PET-OMat-S (machine-learned potential) gives LuV$_{4}$Cu$_{3}$O$_{12}$ (space group Im-3, cubic) a longitudinal speed of sound in a polycrystal of 7.210 km/s, a transverse speed of sound in a polycrystal of 3.753 km/s and an elastic Debye temperature of 578.7 K. PBEsol+D3(BJ) predicts that C$_{4}$Cl$_{6}$ (space group C2/m, monoclinic) has a hole mass (harmonic mean over directions) of 2.142 m_e. WC predicts that Ba$_{2}$SrScO$_{6}$ (space group Fm-3m, cubic) (at 4 GPa) has a density of states within about 0.2 eV of the Fermi level of 1.473 states/eV per atom. AM05 gives CaPdGe (space group P2$_{1}$/c, monoclinic) a calculated band gap of 0.0 eV. GGA-PBEsol predicts that RbLaO$_{2}$ (space group R-3m, rhombohedral) has a calculated band gap of 3.3 eV. rev-vdW-DF2 predicts that Ta2MoS4Se2 (space group P-6m2) (-1.5% biaxial strain in the (0001) plane) has a reflectance at 589 nm of 36.10 %, a refractive index at 589 nm of 3.909, an extinction coefficient at 589 nm of 0.610, a refractive index at 193 nm of 1.999 and an extinction coefficient at 193 nm of 2.155. DFT-LDA gives WSn2S4Se2 (space group P-1) (C2/m order) a density of states within about 0.4 eV of the Fermi level of 0.432 states/eV per atom. r2SCAN+SOC gives Ta2IrAl5 (space group C2/m) (+3.6% uniaxial strain along [010], other dimensions held) a density of states within about 0.2 eV of the Fermi level of 0.504 states/eV per atom. r²SCAN gives CsCl-type uranium antimonide a density of states within about 0.2 eV of the Fermi level of 0.528 states/eV per atom, a mean Fermi velocity of 2.175 10⁵ m/s, a spin polarisation near the Fermi level of 70.38 %, a shear modulus (Hill average) of 29.78 GPa, a Young's modulus (Hill average) of 79.56 GPa and an elastic constant C11 of 121.8 GPa. HSE predicts that Co$_{5}$AlCu (space group I4mm, tetragonal) ((001)-plane biaxial strain: +0.8%) (remark: doubtful: the cell isn't fully relaxed) has a calculated band gap of 0.0 eV. rev-vdW-DF2 predicts that MoTlOCl$_{4}$ (space group C2, monoclinic) has a largest spin moment on one atom of 0.771 μB. r²SCAN gives TaWIrNi$_{5}$ (space group Amm2, orthorhombic) an elastic Debye temperature of 392.7 K. r²SCAN gives Sc$_{5}$SiSe$_{4}$S (space group C2/m, monoclinic) ((001)-plane biaxial strain: -3%) a lattice constant a of 11.73 Å, a lattice constant b of 5.286 Å, a lattice constant c of 7.714 Å, a density of 4.385 g/cm³, a mean distance to the nearest neighbour of 2.608 Å and a shortest distance from Si to its first shell of neighbours of 2.625 Å. PET-OMAD-S (machine-learned potential) gives Ir$_{2}$HgGa (space group P4$_{2}$/mmc, tetragonal) an energy of formation of 0.1 eV/atom. HSE gives TiPtS4 (space group I41md) a density of states within about 0.4 eV of the Fermi level of 0.149 states/eV per atom. r²SCAN predicts that BaZrAs$_{2}$ (space group P6$_{3}$/mmc, hexagonal) ((10-10)-plane biaxial strain: -0.5%) has a lattice constant c of 14.74 Å, a density of 5.894 g/cm³, a mean distance to the nearest neighbour of 2.893 Å, a shortest distance from As to its first shell of neighbours of 2.780 Å, a longest distance from As to its first shell of neighbours of 2.788 Å and a strain normal to the (10-10) plane of 0.418 %. GGA-PBEsol gives BaP (space group P-6m2) an energy of formation of -1.0 eV/atom. r²SCAN gives Ag$_{2}$MgCl$_{2}$Br$_{2}$ (space group Cmmm, orthorhombic) a shear modulus (Hill average) of 10.39 GPa, a Young's modulus (Hill average) of 28.24 GPa, a Poisson's ratio (Hill average) of 0.359, a longitudinal speed of sound in a polycrystal of 3.235 km/s and a transverse speed of sound in a polycrystal of 1.519 km/s. PET-MAD-S 1.6 (machine-learned potential) gives Y$_{3}$RuPb$_{3}$Ge$_{2}$ (space group P-62m, hexagonal) an elastic constant C44 of 32.96 GPa, a Poisson's ratio (Hill average) of 0.344, a longitudinal speed of sound in a polycrystal of 3.550 km/s, a transverse speed of sound in a polycrystal of 1.731 km/s and an elastic Debye temperature of 201.7 K. WC predicts that Hf$_{2}$Ni$_{4}$ZnGa (space group P-3m1, trigonal) (+1.6% axial strain in the [1-100] direction) has a calculated band gap of 0.0 eV. PBEsol+DMFT predicts that MnFePd$_{2}$Ni$_{4}$ (space group Pmm2, orthorhombic) has a largest lasting moment of a d shell in the paramagnet of 3.725 μB and a largest instantaneous moment of a d shell of 3.854 μB. Experiment gives unstrained SnSe (Fm-3m) a volume of 27.27 Å³/atom (diffraction). HSE predicts that rock-salt tin monoselenide (space group Fm-3m, cubic) ((111)-plane biaxial strain: +1.5%) has a volume of 27 Å³/atom. GGA-PBEsol predicts that Rb$_{4}$Al$_{5}$In (space group Imm2, orthorhombic) (+2% biaxial strain parallel to (001), zero out-of-plane strain) has a density of states within about 0.2 eV of the Fermi level of 0.097 states/eV per atom, an energy relative to the unstrained cell of 4.244 meV/atom and a mean in-plane stress, positive in tension of 1.020 GPa. r²SCAN predicts that BeMnO$_{2}$ (space group I-42d, tetragonal) (cell parameters taken from BeCdO$_{2}$) has a shear modulus (Hill average) of 61.57 GPa, a Young's modulus (Hill average) of 156.2 GPa, an elastic constant C11 of 216.2 GPa, an elastic constant C12 of 66.52 GPa, an elastic constant C13 of 92.71 GPa and an elastic constant C33 of 114.7 GPa.